DFT results

Task: estimate the DFT (r2SCAN) result for the (01-15) facet of PrMg2Ni7Al2 (R-3m) (without spin polarization).
Answer: surface energy 1.56 J/m2

Q: What does DFT (r2SCAN) give for Ti2MoIr (Fm-3m)?
A: The volume is 15.0 Å³/atom.

Task: estimate the r2SCAN+rVV10 result for Zr6Pd7Al16 (Fm-3m).
Answer: magnetic moment 0.00 μB/atom

Task: estimate the DFT (r2SCAN) result for Mg4TiN4 (Cmcm) (elements: metals).
Answer: energy of the cheapest swap of two unlike atoms 1.25 eV

Task: estimate the DFT (r2SCAN) result for the (112) surface of ScWB4 (Immm).
Answer: work function 4.34 eV

Q: What does hybrid DFT (HSE06) give for wurtzite zinc telluride?
A: The formation energy is -0.61 eV/atom.
Experiment gives ZnTe (zincblende (B3), F-43m) a formation enthalpy of -120 kJ/mol (298 K).

Q: What does optB86b-vdW give for SnGe7F32 (I-43m)?
A: The magnetic moment is 0.00 μB/atom.

Q: What does DFT (r2SCAN) give for Y2Cd (I4/mmm)?
A: The density is 5.59 g/cm³, the energy above competing phases is 27 meV/atom, the cohesive energy is 3.36 eV/atom and the states at Fermi level is 0.68 per eV per atom.

Task: estimate the r2SCAN+rVV10 result for ScNiSn (Pnma).
Answer: volume 17.8 Å³/atom
When it is measured, the volume is 18.03 Å³/atom (diffraction).

Task: estimate the r2SCAN+rVV10 result for the (001) surface of CuAu6Al2 (Fmmm).
Answer: surface energy 1.31 J/m2

Task: estimate the DFT (r2SCAN) result for Li6UPd12 (R-3).
Answer: bulk modulus 105 GPa

Task: estimate the r2SCAN+rVV10 result for the (100) surface of Mn3(PO4)2 (P21/c).
Answer: ionization potential 6.07 eV

Q: What does DFT (r2SCAN) give for Ca4Ti4O11 (Pm)?
A: The volume is 11.8 Å³/atom.

Task: estimate the DFT (r2SCAN) result for Mg4Sn2N (I41/amd).
Answer: calculated band gap 0.00 eV

Task: estimate the DFT (r2SCAN) result for chalcopyrite copper indium diselenide.
Answer: density 5.68 g/cm³, energy above competing phases -35 meV/atom, cohesive energy 3.40 eV/atom and states at Fermi level 0.00 per eV per atom
Measurements on it find a density of 5.77 g/cm³ (chalcopyrite) and a cohesive energy of 3.239 eV per atom (mass spectrometry).

Q: What does r2SCAN+rVV10 give for CdAsS3 (C2/m)?
A: The formation energy is -0.34 eV/atom.